{"compound": "Fe₅Co₂PdNi₂ intermetallic", "space_group": "P4/mmm", "system": "-1.5% uniaxial deformation along [001]", "method": "GGA-PBE", "lattice constant a [Å]": 2.993, "lattice constant c [Å]": 13.35, "density [g/cm³]": 8.624, "mean distance to the nearest neighbour [Å]": 2.480, "shortest distance from Ni to its first shell of neighbours [Å]": 2.466, "longest distance from Ni to its first shell of neighbours [Å]": 2.595}
{"compound": "CoAl₂ intermetallic", "space_group": "I4/mmm", "method": "GGA-PBEsol", "formation energy [eV/atom]": -0.43}
{"compound": "Cd3ZnSe4", "space_group": "Pm", "system": "at 8 GPa", "method": "r²SCAN", "calculated band gap [eV]": 1.41}
{"compound": "hexagonal GeSb2Te4", "space_group": "R-3m", "system": "+1.8% shear strain between [11-20] and [1-100]", "method": "PET-OMAD-S (machine-learned potential)", "energy relative to the unstrained cell [meV/atom]": 0.486, "shear stress [GPa]": 0.292}
{"compound": "nantokite (copper(I) chloride)", "method": "GFN1-xTB (tight binding)", "hole mass (harmonic mean over directions) [m_e]": 2.398, "experimental value": "hole mass = 2 m_e (experimental value from a literature table)"}
{"compound": "In₂AlP₃ (indium aluminum phosphide)", "space_group": "I-4m2", "method": "PW91", "mean electron effective mass [m_e]": 0.10}
{"compound": "Hf2ZrSe6", "system": "sheet, +3% biaxial strain in its plane", "method": "GLLB-SC", "hole mass (harmonic mean over directions) [m_e]": 0.229}
{"compound": "ZrPtS₄ (zirconium platinum sulfide)", "space_group": "C2/m", "system": "+1.6% uniaxial deformation along [001]", "method": "rVV10", "lattice constant a [Å]": 12.86, "lattice constant b [Å]": 3.648, "lattice constant c [Å]": 6.125, "density [g/cm³]": 5.323, "mean distance to the nearest neighbour [Å]": 2.488, "shortest distance from Zr to its first shell of neighbours [Å]": 2.577}